Simulation summary

compound  symmetry  theory  volume per atom [Å³/atom]  experiment
LiCo₅  C2/m, monoclinic  r²SCAN  10.9  -
B3 CaTe  -  GGA-PBE  44.8  CaTe (Fm-3m): volume 31.93 Å³/atom (diffraction)
BiCuP2Se6  R-3  r²SCAN+rVV10  25.2  BiCuP2Se6 (P-31c): volume 24.57 Å³/atom (293 K, diffraction)
GdNbVN₄  Cmc2₁, orthorhombic  r²SCAN  11.3  -
MgCrF₆  R-3, rhombohedral  GGA-PBE  13.3  volume 12.29 Å³/atom (diffraction)
TaCo₂Be  Fm-3m, cubic  r²SCAN  11.8  -
LiLa₅S₈  I-4, tetragonal  r²SCAN  23.7  -
SrNiRuO₆  P312, trigonal  r²SCAN+U  12.9  -